DFT results

Ca2GaPaO6 [P2_1/c] by DFT (r2SCAN) → mean atomic volume 12.8 Å³ per atom
RbBaF3 [P4/nmm] by DFT (r2SCAN) → mean atomic volume 19.7 Å³ per atom
As2O5 [P212121] by DFT (r2SCAN) → mean atomic volume 12.2 Å³ per atom [expt.: volume = 12.07 Å³/atom (diffraction)]
kawazulite (Bi2Te2Se) by r2SCAN+D4 → mean atomic volume 33.4 Å³ per atom
BaCuC [C2/m] by DFT (r2SCAN) → mean atomic volume 23.7 Å³ per atom
ZrGe2 [Cmcm] by DFT (r2SCAN) → mean atomic volume 18.2 Å³ per atom [expt.: volume = 17.78 Å³/atom (diffraction)]
NaVN2 [Cmce] by DFT (r2SCAN) → mean atomic volume 14.5 Å³ per atom
Lu2In [P6_3/mmc] by DFT-PBE → mean atomic volume 26.5 Å³ per atom
Na3B2H6(BH4) [Pm] by DFT (r2SCAN) → mean atomic volume 10.9 Å³ per atom
Cu2Ta3PS4 [P-6m2] by DFT (LDA) → mean atomic volume 15.4 Å³ per atom
TcO2 [P4_2/mnm] by DFT (r2SCAN) → mean atomic volume 11.1 Å³ per atom
CsOsSn4 [I4/mcm] by DFT-PBE → mean atomic volume 32.9 Å³ per atom
KYNi4Ge4 [P4/mmm] by DFT (r2SCAN) → mean atomic volume 17.3 Å³ per atom
Ni2Ga [P2/m] by DFT (r2SCAN) → mean atomic volume 11.4 Å³ per atom
WMoSi3 [P4/nmm] by DFT (r2SCAN) → mean atomic volume 13.6 Å³ per atom
ZrGeSb [P4/nmm] by r2SCAN+rVV10 → mean atomic volume 21.0 Å³ per atom